Q: What does r²SCAN+rVV10 give for Bi4Te5S in Cm?
A: The shear modulus is 18 GPa and the Young's modulus is 45 GPa.

Q: What does r²SCAN+rVV10 give for AgCu₂SbTe₄(213) surface in I-42m, tetragonal?
A: The surface energy is 0.45 J/m².

Q: What does r²SCAN+rVV10, against HSE06's band edges give for a cobalt interstitial defect (Coᵢ) in Ag₂SnTe₂Se in Cmc2₁, orthorhombic?
A: The defect's donor level, below the conduction-band bottom is 0.32 eV and the defect's deepest level, from the nearer band edge is 0.21 eV.

Q: What does r2SCAN meta-GGA give for Ta₂ZnGa₂Al₃(113) surface in P-4m2, tetragonal?
A: The surface energy is 1.90 J/m².

Task: estimate the r2SCAN meta-GGA result for Ga₄GeSb₂Se in I-4, tetragonal.
Answer: volume 26.2 Å³ per atom

Q: What does r²SCANh give for TiV₂O₄ in P-1, triclinic?
A: The volume is 10.4 Å³ per atom.

Task: estimate the r²SCAN+rVV10 result for ZrF₄ in I4/mmm, tetragonal.
Answer: volume 13.2 Å³ per atom
Experiment gives ZrF4 (P42/m) a volume of 12.04 Å³/atom (293 K, diffraction).

Q: What does the study of a defect (r²SCAN, against HSE06's band edges) give for Co on Ge's site in Ge3Si13 in P1?
A: The defect's formation energy in mid-gap, under the growth that favours it is 3.03 eV.

Q: What does r²SCAN+rVV10 give for TaW(111) surface in Cmmm, orthorhombic?
A: The surface energy is 3.36 J/m².

Q: What does r²SCAN+rVV10 give for Au2InGa in P21/m?
A: The bulk modulus is 99 GPa.

Task: estimate the the study of doping limits (r²SCAN+rVV10, against HSE06's band edges) result for Ag₂HgSiTe₃Se in Cm, monoclinic.
Answer: n-type doping limit below the conduction-band bottom 0.40 eV and p-type doping limit above the valence-band top 0.04 eV

Q: What does r2SCAN meta-GGA give for a sodium interstitial defect (Naᵢ) in G-La₂Si₂O₇ in P2₁/c, monoclinic?
A: The binding energy of one added Na atom is -1.02 eV, the voltage for one added Na atom is -1.02 V, the volume that one added Na atom takes up is 5.9 Å³ and the change of the cell's net moment with one Na atom added is 1 μB.